Calculated properties

Within PET-OMAD-S (machine-learned potential), TiTaSiGe in Pmm2 is found to have a bulk elastic modulus of 150 GPa.
PbSn3Ge4 in Amm2 was studied in GFN1-xTB (tight binding), where its bulk elastic modulus equals 63 GPa.
LaAgO2 in R-3m was studied in optB88-vdW, where its bulk elastic modulus equals 94 GPa.
Zr2CO in R-3m was studied in SevenNet-l3i5 (machine-learned potential), where its bulk elastic modulus equals 200 GPa.
Within PET-MAD-S 1.6 (machine-learned potential), ScZn2Te3F in P-6m2 is found to have a bulk elastic modulus of 68 GPa.
BaSnO2 in P4mm was studied in optB88-vdW, where its bulk elastic modulus equals 53 GPa.
α-Sn in Fd-3m was studied in PBEsol, where its bulk elastic modulus equals 43 GPa. In the lab, it shows a bulk modulus of 43 GPa (diamond cubic (alpha)).
CsCl-type CsF in Pm-3m was studied in r²SCAN, where its bulk elastic modulus equals 32 GPa. In experiments on CsF (NaCl structure, Fm-3m), the bulk modulus is 23.89 GPa (298 K, from single-crystal elastic constants).